DFT results

lead metastannate (space group C2/m, monoclinic), +1.5% biaxial strain in the (001) plane, other dimensions held | rev-vdW-DF2 | strain-induced change in total energy 4.157 meV/atom | average in-plane normal stress (+ tensile, − compressive) 2.991 GPa
potassium metathiosilicate (space group C2/m, monoclinic) | HSE06 hybrid DFT | theoretical E$_{g}$ 3.86 eV
SrAg$_{4}$Zn (space group P-6m2, hexagonal), +1% biaxial strain in the (0001) plane | optB88-vdW (remark: doubtful) | density of states within about 0.2 eV of the Fermi energy 0.437 states/eV per atom
ZnO2 (space group Pa-3), -1.5% uniaxial strain along [111] | HSE06 hybrid DFT | cell length a 4.887 angstrom | density 5.544 g cm⁻³ | average distance from each atom to its closest neighbor 1.674 angstrom | minimum distance from Zn to its nearest neighbors 2.105 angstrom | maximum distance from Zn to its first-shell neighbors 2.114 angstrom | average strain perpendicular to the loading direction 0.449 % [measured: unstrained ZnO2 (Pa-3): density 5.5 g/cm³ (298 K); unstrained ZnO2 (cubic, Pa-3): a = 4.871 Å (X-ray diffraction)]
ScGeBiTe$_{4}$, isolated sheet, +1% biaxial strain in its plane | mTASK (remark: doubtful) | conduction band minimum below the vacuum level 4.81 eV
C$_{5}$FeS$_{5}$ (space group C2/c, monoclinic) | rev-vdW-DF2 | average electron effective mass 2.98 m_e
Pb$_{2}$Sn$_{2}$S$_{3}$Te (space group Pmm2, orthorhombic), -1.2% uniaxial strain along [100] | r2SCAN meta-GGA | theoretical E$_{g}$ 0.00 eV
In2TaNbO8 (space group P2) | mBJ | theoretical E$_{g}$ 4.50 eV
SnGe$_{3}$Te$_{4}$ (space group Pmmm, orthorhombic), at 0.5 GPa | r2SCAN meta-GGA | mean atomic volume 27.8 Å^3/atom
MnCoCu2Te4 (space group P-42m) | PBEsol+DMFT | largest persistent d-electron local moment in the paramagnet 3.482 Bohr magnetons | maximum short-time (τ = 0) d-shell moment 3.671 Bohr magnetons
Ac$_{2}$HfN$_{2}$Se$_{2}$ (space group I4/mmm, tetragonal) | HSE06 hybrid DFT | E$_{form}$ -2.02 eV/atom
C$_{14}$H$_{14}$I$_{6}$Sn (space group Cc, monoclinic), at 3 GPa | SG4 | mean atomic volume 13.4 Å^3/atom [measured: C14H14I6Sn (Cc) at ambient pressure: volume 16.88 Å³/atom (300 K, diffraction)]